When RbAuSe (Cmcm) is measured, the volume is 31.76 Å³/atom (diffraction). Calculations on RbAuSe (space group Cmcm) with PET-OMAD-S (machine-learned potential) yield a cell volume per atom of 32 Å³/atom.

With WC, we obtain for ordered Si$_{0.4375}$Ge$_{0.5625}$ (space group P3m1) (remark: doubtful: the gap is so narrow that the bands may be crossed or inverted) a calculated lowest direct band-gap energy E$_{dir}$ of 0.183 eV.

Calculations on FeIr$_{3}$ (space group P4/mmm) ((001)-plane biaxial strain: +2.25%) with HSE06 yield a calculated band-gap energy of 0.0 eV.

With HSE06, we obtain for CaP$_{4}$Pt$_{2}$ (space group I4/mmm) a calculated band-gap energy of 0.0 eV.

With LAK, we obtain for ZnCd4SeTe4 (space group Imm2) (remark: doubtful: it includes the strain energy of another functional's geometry) an E$_{f}$ of -0.6 eV/atom.

With MACE-MPA-0 (machine-learned potential), we obtain for AlMoV$_{4}$ (space group P4/mmm) (under 2 GPa pressure) a cell volume per atom of 14 Å³/atom.

Calculations on Ag2GaAlS4 (space group I-4) with DD-r²SCANH yield a calculated band-gap energy of 3.2 eV.

Calculations on N$_{3}$OZr$_{4}$ (space group Cmmm) with HSE03+SOC yield a calculated band-gap energy of 0.0 eV.